hcp Ag [P63/mmc] was studied in BEEF-vdW, where its density of states within about 0.2 eV of the Fermi level equals 0.282 states/eV per atom and its mean Fermi velocity equals 13.53 10⁵ m/s.

Within WC, the Ga9Ag2Mg3 (010) surface [C2/m] (9.6 Å film) (remark: doubtful) is found to have a density of states within about 0.2 eV of the Fermi level of 0.402 states/eV per atom.

Tantalum-site molybdenum in Ru2TaTi3 [P4/mmm] (1 in 4) was studied in r²SCAN, where its lattice constant a equals 3.072 Å, its lattice constant c equals 9.706 Å, its mean distance from the doped site to its 14 nearest neighbours equals 2.959 Å and its change in volume per atom equals -0.860 %.

Within r²SCAN+D4, a neutral indium vacancy defect (site 3 of 5) in In2PAs [Pmm2] (32-atom cell) (remark: doubtful) is found to have a net spin moment of the cell of 0.915 μB.

L12 MnPt3 [Pm-3m] was studied in SevenNet-l3i5 (machine-learned potential), where its volume equals 15.2 Å³/atom. Measurements on it find a volume of 14.83 Å³/atom (diffraction).

Within sX-LDA, a neutral In vacancy in Ca3Mg3In2 [P-62m] (24-atom cell) is found to have a density of states within about 0.4 eV of the Fermi level of 0.642 states/eV per atom.

Within r²SCAN+D3(BJ), Ga7InTe2Se6 [P3m1] is found to have a theoretical widest gap near the Fermi level of 0.400 eV and a theoretical gap between filled and empty levels of 0.400 eV.

Within PBEsol+DMFT, β-MoGe2 [I4/mmm] is found to have a largest lasting moment of a d shell in the paramagnet of 0.050 μB and a largest instantaneous moment of a d shell of 1.713 μB.

Within r²SCAN+D3(BJ)-ATM+SOC, Br substituting for S (site 1 of 4) in Ga8TeSe3S4 [Pm] (1 in 8) (remark: doubtful: it includes the strain energy of another functional's geometry) is found to have a substitution energy of 1.30 eV.

The (001) surface of HfMoGe [Pnma] (12.4 Å film) was studied in BEEF-vdW, where its work function equals 4.48 eV.

Vanadium-site nickel in VSrO2H [P4/mmm] (1 in 8) was studied in PBEsol (remark: doubtful), where its density of states within about 0.4 eV of the Fermi level equals 0.431 states/eV per atom, its spin polarisation near the Fermi level equals 23.19 %, its net spin moment of the cell equals 7.977 μB and its largest spin moment on one atom equals 1.142 μB.

CoTi3Zr3S2 [P-62m] was studied in LDA, where its density of states within about 0.4 eV of the Fermi level equals 0.808 states/eV per atom.

K4ICl3 [Pm-3m] was studied in PBEsol, where its hole mass (harmonic mean over directions) equals 1.231 m_e, its shear modulus (Hill average) equals 8.43 GPa, its Young's modulus (Hill average) equals 21.49 GPa, its highest zone-centre vibration of the computed cell equals 177.4 cm⁻¹, its energy of mixing from KCl and KI in the Fm-3m structure equals 44.85 meV/atom and its Poisson's ratio (Hill average) equals 0.274.

Copper-site cobalt (site 3 of 6) in Cu2Ag [Cm] (1 in 24) was studied in PBEsol, where its substitution energy equals 0.85 eV.

Within HSE06, a neutral silicon vacancy defect in Ni4GeSi [P4mm] (24-atom cell, from the pure elements) (remark: doubtful: it includes the strain energy of another functional's geometry) is found to have a formation energy of 3.43 eV.

Sb substituting for S in Ag2Cu2TiS4 [I-42m] (1 in 16) was studied in PBEsol (remark: doubtful), where its net spin moment of the cell equals 0.332 μB and its largest spin moment on one atom equals 0.046 μB.

Within LDA, a neutral interstitial oxygen atom in ZnTi4N2 [Cmcm] (42-atom cell) is found to have a density of states within about 0.4 eV of the Fermi level of 0.477 states/eV per atom.

Within PBEsol+D3(BJ), the Al4GaAsSb4 (11-20) surface [R3m] (8.6 Å film) (remark: doubtful: it includes the strain energy of another functional's geometry) is found to have a surface energy of 0.86 J/m2.

A neutral O interstitial in AgAlO2 [I-42d] (32-atom cell) was studied in HSE12s, where its theoretical widest gap near the Fermi level equals 1.738 eV and its theoretical gap between filled and empty levels equals 0.995 eV. Experiment gives undoped AgAlO2 (Pna21) a band gap of 2.95 eV (powder).

Within SG4, Pt substituting for Sn in L12 Pd3Sn [Pm-3m] (1 in 8) is found to have a theoretical gap between filled and empty levels of 0.000 eV.

Within PET-OMat-S (machine-learned potential), the CaBa5 (110) surface [P4/mmm] (10.3 Å film) is found to have a surface energy of 0.21 J/m2.

The (010) surface of Ga2Al2AsSb3 [Cm] (6.4 Å film) was studied in HSE06, where its mean distance to the nearest neighbour equals 2.553 Å, its distance between the film's outermost nuclei equals 4.905 Å and its shortest distance between two atoms equals 2.427 Å.

Within r²SCAN, the BiBaS2F (100) surface [P4/nmm] (10.5 Å film) (remark: doubtful: the gap is so narrow that the bands may be crossed or inverted) is found to have a theoretical smallest direct gap of 0.464 eV.

HfLiScSe4 [Imma] was studied in PBEsol, where its formation energy equals -1.46 eV/atom.